Calculated properties

Within DFT (PBEsol), Ag2GeO2 (space group C2/c) (under uniaxial strain of +3% in the [001] direction) is found to have an electron band mass of 0.76 m_e.
Within CHGNet 0.3.0 (machine-learned potential), hexagonal TiB2 (under 12 GPa) is found to have a min. optical phonon freq. at Γ (imag. as negative) of 190.1 1/cm.
Cd3MgS4 (space group Cmmm) was studied in DFT (PBEsol), where its mass per unit volume equals 5.285 g/cm3, its average distance from each atom to its closest neighbor equals 2.660 angstrom, its a equals 7.577 angstrom, its unit-cell parameter b equals 10.72 angstrom, its length of lattice vector c equals 3.790 angstrom and its average nearest-neighbor distance at the 2-coordinate Mg site equals 2.639 angstrom.
Within DFT (PBEsol), Ga2AsSb (space group P3m1) is found to have a volume per atom of 25.6 Å^3/atom.
Sn3Si5 (space group P-43m) was studied in PET-OMAD-S (machine-learned potential), where its min. optical phonon freq. at Γ (imag. as negative) equals 59.37 1/cm.
Within hybrid DFT (HSE06), Ca3Mn2O8 (space group R-3m) is found to have a maximum local spin moment of 1.780 μ_B.
CaAu2Si2 (space group I4/mmm) (at 6 GPa) was studied in DFT (LDA), where its volume per atom equals 17.3 Å^3/atom. As measured, CaAu2Si2 (I4/mmm) at ambient pressure has a volume of 18.70 Å³/atom (diffraction).
Within DFT (PBEsol), Y2InN3 (space group P-3m1) (at 15 GPa) (remark: without LO-TO splitting) is found to have a highest Γ-point phonon frequency of 609 1/cm.